formula; symmetry; case; functional; remark; result; measured
AlGa3TiO8; Cm; -; AM05; -; calculated smallest direct gap 2.552 eV; -
3R-molybdenum diselenide; R3m; +1.5% uniaxial strain parallel to [11-20]; r2SCAN+rVV10; -; calculated smallest direct gap 1.503 eV; unstrained MoSe2 (P63/mmc): smallest direct gap 1.57 eV (300 K, A exciton transition energy, exciton binding not added)
rutile GeO2; P42/mnm; -1% biaxial strain in the (110) plane; PBEsol; -; calculated smallest direct gap 1.824 eV; unstrained GeO2 (rutile, P42/mnm): band gap 4.68 eV (10 K, optical absorption)
MgCdTe2; Pmc2_1; -; B3LYP; -; calculated smallest direct gap 2.690 eV; -
Sn3Mg3Se5Te; P3m1; -; PBEsol; -; calculated smallest direct gap 1.150 eV; -
Hg2AsI2; P-1; -; M05; -; calculated smallest direct gap 3.312 eV; -
In3AlP3As; Cm; on the lattice of In3AlP3Sb; r2SCAN; -; calculated smallest direct gap 0.884 eV; -
CdZn2Se3; P3m1; pressurized to 1.5 GPa; WC; -; calculated smallest direct gap 0.754 eV; -
NaLi2As; Fm-3m; -; HSE06; -; calculated smallest direct gap 2.482 eV; -
CaMg3Se4; Cm; -; HSE06; -; calculated smallest direct gap 3.484 eV; -
Ga4TeS3; P3m1; -; r2SCAN+rVV10; -; calculated smallest direct gap 0.553 eV; -
AgAsSnS4; Imma; -; HISS+SOC; -; calculated smallest direct gap 1.744 eV; -
Rb2Li2SnO4; C2/m; -; revTPSS; -; calculated smallest direct gap 3.147 eV; -
SnGeSeTe; P2_1/m; +1% uniaxial strain parallel to [010]; rSCAN; -; calculated smallest direct gap 0.629 eV; -
Mg2Hg3Zn3Se8; P3m1; -; HSE06; -; "calculated smallest direct gap 0.879 eV; hole mass (harmonic mean over directions) 0.313 m_e"; -
CsNaMg2Sb2; P-3m1; -; sX-LDA; -; calculated smallest direct gap 1.467 eV; -
defect chalcopyrite cadmium indium telluride; -; pressurized to 1 GPa; DD-r2SCANH; -; calculated smallest direct gap 1.893 eV; CdIn2Te4 (I-4) at ambient pressure: smallest direct gap 1.25 eV (293 K, unpolarized, optical absorption)
LiBa2AgBi2; P-6m2; -; r2SCAN+D3(BJ); doubtful: the gap is so narrow that the bands may be crossed or inverted; calculated smallest direct gap 0.145 eV; -
InAl3As4; Amm2; -; M11; -; calculated smallest direct gap 5.963 eV; -
zirconium(IV) nitride; R-3m; (0001) plane strained biaxially by +1.6%, remaining dimensions unchanged; r2SCAN; -; calculated smallest direct gap 1.454 eV; unstrained Zr3N4 (cubic (c-Zr3N4), I-43d): band gap 1.6 eV
Ga4BP5; I-4; -; GLLB-SC; -; calculated smallest direct gap 2.805 eV; -
CsKPdCl4; Pmmm; +3% equibiaxial strain in (001); B3PW91; -; calculated smallest direct gap 3.574 eV; -
WSTe; R3m; +1% biaxial strain in the (0001) plane; r2SCAN+D3(BJ); -; calculated smallest direct gap 1.538 eV; -
SrAg2S2; I41/amd; -; HSE06; -; calculated smallest direct gap 3.078 eV; -